Simulation summary

At the HSE06 level, a Sn atom occupying an As lattice site in NaScAs2O7 (C2) (Sn doping level: 10%) shows an a-axis lattice constant of 6.994 angstrom, a b-axis length of 8.772 angstrom, a length of lattice vector c of 4.885 angstrom, a doped-site bond distance d_avg, averaged over the 4 nearest neighbours of 1.954 angstrom and a relative change in volume per atom of 1.520 %. At the r2SCAN level, a Zr atom occupying a Nb lattice site in cubic perovskite BaNbO3 (1 in every 8 substituted) shows a density of states N(E) averaged over approximately E_F ± 0.4 eV of 0.271 states/eV per atom. According to MACE-MPA-0 (machine-learned potential), Fe10CoPd (C2/m) has a bulk modulus K of 194 GPa. According to HSE06@PBE, a two-dimensional crystal of β-InSe (1 ML) has a calculated E_g of 2.30 eV. Experimentally, bulk InSe (P63/mmc) has a band gap of 1.27 eV (300 K, optical absorption).